Simulation summary

At the DFT-PBE level, Ag2CuAl2 in Immm (+1% biaxial strain in the (001) plane, other dimensions held) shows a density of states within about 0.2 eV of the Fermi level of 0.299 states/eV per atom, an energy relative to the unstrained cell of 1.966 meV/atom and a mean in-plane stress, positive in tension of 2.019 GPa. At the DFT-PBE level, HgZnSe2 in R3m, No. 160 shows a lowest optical phonon at the zone centre (negative if imaginary) of 50.98 cm⁻¹. According to PBE+D3, In2SeS in R3m, No. 160 (under 2 GPa) has a calculated band gap of 0.5 eV. At the DFT-PBEsol level, TiGaSb in Fdd2 shows a volume of 18 Å³/atom. According to DFT-PBE, a sheet of SnS2 has an electron affinity of 5.3 eV. At the DFT-PBEsol level, CrN in I4/mmm, No. 139 (+2% [001] uniaxial strain) shows a volume of 9 Å³/atom. Measurements on unstrained CrN (Fm-3m) find a volume of 8.92 Å³/atom (diffraction). According to revPBE, SnSi3O8 in Fmm2, No. 42 (remark: doubtful) has a hole mass (harmonic mean over directions) of 2.039 m_e. According to DFT-r2SCAN, Hf3NbN4 in Pm-3m, No. 221 has a volume of 11 Å³/atom. At the DFT-PBEsol level, Cu2TlSe2O10 in C2/m, No. 12 shows a lattice constant a of 9.457 Å, a lattice constant b of 6.070 Å, a lattice constant c of 8.802 Å, a density of 4.833 g/cm³, a mean distance to the nearest neighbour of 1.775 Å and a β of the conventional cell of 118.0 °. At the GFN1-xTB (tight binding) level, In3AlN4 in Pm (-2.25% uniaxial strain along [010]) shows a volume of 16 Å³/atom. According to DFT-PBEsol, HfZrTi2O8 in C222, No. 21 (+0.8% [001] uniaxial strain) has a longest distance from Zr to its first shell of neighbours of 2.158 Å and a mean transverse strain of -0.334 %. According to SevenNet-l3i5 (machine-learned potential), Sc3AlN4 in Pm-3m, No. 221 has a bulk modulus of 204 GPa.